Calculated properties

When Sc2O2Se [I4/mmm] is calculated with PBE0, the calculated direct gap Eg,dir is 3.798 eV. When monoclinic AlScSi2O7 [C2] (under biaxial strain of -0.75% in the (100) plane) is calculated with rigid-ion Morse (force field), the cell volume per atom is 10.6 Å³/atom. When trigonal barium zincate (BaZnO2) [P3121] (under biaxial strain of -0.75% in the (0001) plane) is calculated with rigid-ion Morse (force field), the cell volume per atom is 17.0 Å³/atom. In experiments on unstrained BaZnO2 (P3121), the volume is 16.84 Å³/atom (diffraction). When cubic Ta2Hf [Fd-3m] is calculated with PET-OMat-S (machine-learned potential), the cell volume per atom is 19.9 Å³/atom. When orthorhombic GaIn2P3 [Imm2] (-2.4% strain along [001], no Poisson relaxation) is calculated with DFT-r2SCAN (remark: without LO-TO splitting), the top zone-centre optical mode is 377 1/cm. When trigonal ZnMgO2 [P-3m1] (+2.4% strain along [11-20], no Poisson relaxation) is calculated with rigid-ion Morse (force field) (remark: without LO-TO splitting), the top zone-centre optical mode is 700 1/cm. When Bi2Sb2SeTe5 [Cm] is calculated with PET-OMAD-S (machine-learned potential), the cell volume per atom is 31.7 Å³/atom. We ran revTPSS on trigonal AlCoIr2 [P3m1] and found that its D(E) averaged from about 0.2 eV below to about 0.2 eV above EF is 1.077 states/eV per atom, its avg. Fermi velocity vF is 2.744 10⁵ m/s, its spin polarization near the Fermi level is -12.30 % and its largest atomic spin magnetic moment is 1.209 Bohr magnetons.